monoclinic Cu2CoSiO5 in C2/m by r2SCAN+U → shear modulus 44 GPa, Young's modulus 118 GPa
cubic Ba12PtAu6 in Im-3 by r2SCAN → formation energy -0.52 eV per atom
cubic Hf4N in Pm-3m by r2SCAN → density 13.32 g/cm³, energy above competing phases 82 meV/atom, cohesive energy 6.81 eV/atom, states at Fermi level 0.86 per eV per atom
BiInO2 in P63/mmc by PBEsol → volume 16.6 Å³ per atom
orthorhombic Rb3I2Br (103) surface in Immm by r2SCAN+rVV10 → surface energy 0.15 J/m²
Y15NiGe16O56 in Cm by r2SCAN (remark: the magnetic order is undecided) → largest atomic moment 1.90 μB, magnetisation 0.04 T
ZrO2 in P6222, no spin by r2SCAN → formation energy -3.34 eV per atom [experiment: ZrO2 (phase not stated): formation enthalpy = -3.73 eV/atom (298 K)]
monoclinic TiNb5C4 in C2/m by r2SCAN → formation energy -0.66 eV per atom
tetragonal dichromium boride by PBEsol → volume 9.1 Å³ per atom [experiment: volume = 9.67 Å³/atom (diffraction)]
hexagonal HfMnGe in P-62m by r2SCAN → density 10.24 g/cm³, energy above competing phases -130 meV/atom, cohesive energy 5.15 eV/atom, states at Fermi level 0.39 per eV per atom
monoclinic Na3InS3 in C2/c by r2SCAN → formation energy -1.19 eV per atom
Zr2BN in Cmcm by r2SCAN → formation energy -1.37 eV per atom